Simulation summary

NaGe2VO6 (C2/c) by derived from the RPA on the spins' coupling (on r²SCAN+U's orbitals) (remark: too small to rank the orders) => lead of the best antiparallel order over parallel spins by the RPA 4.9 meV per magnetic atom
Ca1 Ni3 (R-3m), (0001) facet by r2SCAN meta-GGA => surface energy 1.22 J/m2
Ba1 Dy2 Ni1 O5 (Immm) by HSE06 hybrid DFT (remark: 4f moments left out) => net magnetic moment 0.00 μB/atom
Hg1 S4 Sn1 Tl2 (I-42m) by AFQMC on cohesion (with the RPA's size correction) => cohesive energy by AFQMC 3.028 eV per atom, share of the cohesive energy that comes from correlation 52 %
Co3 Ge4 Pr2 Ru1 (P-4m2) by r2SCAN meta-GGA => volume 17.3 Å³/atom
K1 O2 (Immm) by r2SCAN meta-GGA (remark: the magnetic order is undecided) => largest atomic moment 0.32 μB, magnetisation 0.23 T, lead of parallel spins over the best other order 3.2 meV per magnetic atom
Li4Ni3Sn3Nb2O16 (Cm) by r²SCAN+U => largest atomic moment 1.67 μB, magnetisation 0.00 T, lead of parallel spins over the best other order -3 meV per magnetic atom
MgMoN2 (P63/mmc) by evGW0 from r²SCAN => least direct gap by evGW0 2.31 eV
Ba1 O17 V10 (C2/c) by r²SCAN+U (remark: the magnetic order is undecided) => largest atomic moment 1.48 μB, magnetisation 0.38 T, lead of parallel spins over the best other order -19 meV per magnetic atom
Hf7 O16 Si1 (P1) by G0W0@r²SCAN, before the exciton => theoretical band gap by G0W0, before the exciton 6.65 eV
Fe17 O18 (P-1) by r²SCAN+U => gain of the lowest order found, collinear or not, over the try's own 0.0 meV per magnetic atom, gain of a non-collinear order with the crystal held 0.0 meV per magnetic atom, gain of a non-collinear order over the lowest collinear one 0.0 meV per magnetic atom, gain of a non-coplanar order over the lowest flat or collinear one 0.0 meV per magnetic atom, lead of the lowest order, collinear or not, over parallel spins 46 meV per magnetic atom, magnetisation with spins free to turn 0.00 T
Th4Pd15Cd (P4/mmm), (115) surface by r2SCAN meta-GGA => work function 4.02 eV
B5 O9 Y1 (P21/c) by derived from r²SCAN and from diffusion Monte Carlo on cohesion (with LDA's fixed nodes) => cohesive energy per volume by diffusion Monte Carlo 0.736 eV/Å³
O4 W1 Zn1 (P2/c) by HSE06 hybrid DFT => theoretical band gap 4.40 eV
Rb2As3 (Fmmm) by AFQMC on cohesion (with the RPA's size correction) => cohesive energy by AFQMC 2.559 eV per atom, share of the cohesive energy that comes from correlation 64 %
Cd2ZnSe2S (Cmc21) by GLLB-SC => theoretical band gap in GLLB-SC 1.97 eV
Ag3 P2 S8 Y1 (C2/c) by HSE06 hybrid DFT => net magnetic moment 0.00 μB/atom
Se4 Sn3 (R-3m) by r²SCAN+rVV10 => formation energy -0.42 eV/atom
cubic perovskite SrCoO3 (Pm-3m), (210) facet by r2SCAN meta-GGA => work function 5.02 eV
MgTiRh (P4/nmm) by r2SCAN meta-GGA => bulk modulus 99 GPa
HfNiAl (P-62m), (11-20) surface, no spin by r2SCAN meta-GGA => surface energy 2.23 J/m2
Mn1 O6 Se1 Sr1 (P312) by r²SCAN+U => formation energy -1.83 eV/atom
YAM (Y4Al2O9) by diffusion Monte Carlo on cohesion (with LDA's fixed nodes) => cohesive energy by diffusion Monte Carlo 6.97 eV per atom
Co2 Cu1 Ge2 (P3m1) by r2SCAN meta-GGA => formation energy 0.03 eV/atom
Cl1 Li1 O4 (Pnma) by HSE06 hybrid DFT => theoretical least direct gap 8.39 eV
Mg1 O5 V2 (Cmcm) by r²SCAN+U => density 3.39 g/cm³, energy above competing phases 20 meV/atom
Os1 Tc3 (P63/mmc) by r2SCAN meta-GGA => density 14.21 g/cm³, energy above competing phases -5 meV/atom, cohesive energy 6.76 eV/atom, states at Fermi level 0.85 per eV per atom
NaSrAs (P-62m) by AFQMC on the volume (with the RPA's size correction and r²SCAN+rVV10's curve) => volume by AFQMC 26.88 Å³ per atom, bulk modulus by AFQMC 38 GPa; vs expt.: volume 27.04 Å³/atom (diffraction)
CuAl2-type Ta2Ni (I4/mcm) by the RPA on the bulk modulus (on r²SCAN's orbitals) => bulk modulus by the RPA 223 GPa
H7 Sc4 (P-43m) by r2SCAN meta-GGA => mass that the first step gives off as H2 3.78 %
Hf2 N4 Zr1 (Pnma) by HSE06 hybrid DFT => theoretical least direct gap 2.01 eV, density 9.83 g/cm³, energy above competing phases -5 meV/atom
Co4 Ga5 Mn1 (P4/mmm) by r2SCAN meta-GGA => formation energy -0.18 eV/atom